First-principles data

Formula  Symmetry  System  Functional  Result  experiment
Nb2Si3C5  R3m, #160  -  MACE-MPA-0 (machine-learned potential)  elastic constant C44 10.05 GPa; Poisson's ratio (Hill average) 0.405  -
delta-NbN  -  -  PBE  elastic constant C44 84.12 GPa; Poisson's ratio (Hill average) 0.309; longitudinal speed of sound in a polycrystal 7.711 km/s; transverse speed of sound in a polycrystal 4.051 km/s; elastic Debye temperature 610.5 K  C44 = 117 GPa (295 K, neutron scattering), Poisson's ratio = 0.26 (sound velocity), Debye temperature = 363 K (calorimetric, heat capacity); NbN (hexagonal epsilon-NbN, P63/mmc): longitudinal speed of sound = 8.77 km/s (ceramic, 300 K, ultrasonic interferometry), transverse speed of sound = 4.91 km/s (ceramic, 300 K, ultrasonic interferometry)
B2 RuAl  Pm-3m, #221  with the lattice vectors of RuGa  r²SCAN  elastic constant C44 128.8 GPa; Poisson's ratio (Hill average) 0.270; longitudinal speed of sound in a polycrystal 6.725 km/s; transverse speed of sound in a polycrystal 3.773 km/s; elastic Debye temperature 525.0 K  unstrained RuAl (Pm-3m): Poisson's ratio = 0.28 (polycrystal, experimental column of Table 8)
AuIn2  Fm-3m  -  r²SCAN  elastic constant C44 25.70 GPa; Poisson's ratio (Hill average) 0.354; longitudinal speed of sound in a polycrystal 3.154 km/s; transverse speed of sound in a polycrystal 1.500 km/s; elastic Debye temperature 175.0 K  Debye temperature = 187 K
AlB2-type WB2  -  -  PET-OMat-S (machine-learned potential)  elastic constant C44 108.0 GPa; Poisson's ratio (Hill average) 0.313; longitudinal speed of sound in a polycrystal 5.716 km/s; transverse speed of sound in a polycrystal 2.982 km/s; elastic Debye temperature 479.1 K  -
ZnSnS3  P3m1  started as P3m1  PET-OMat-S+D3(BJ) (machine-learned potential)  elastic constant C44 6.12 GPa  -
LiSbSe2  R-3m, #166  -  SevenNet-0 (machine-learned potential)  elastic constant C44 16.55 GPa; Poisson's ratio (Hill average) 0.307; longitudinal speed of sound in a polycrystal 3.460 km/s; transverse speed of sound in a polycrystal 1.827 km/s; elastic Debye temperature 212.0 K  -
In4PAs2Sb  P3m1, #156  -  r²SCAN  elastic constant C44 22.08 GPa; Poisson's ratio (Hill average) 0.293; Vickers hardness (empirical estimate) 3.976 GPa; longitudinal speed of sound in a polycrystal 4.088 km/s; transverse speed of sound in a polycrystal 2.213 km/s; elastic Debye temperature 238.2 K  -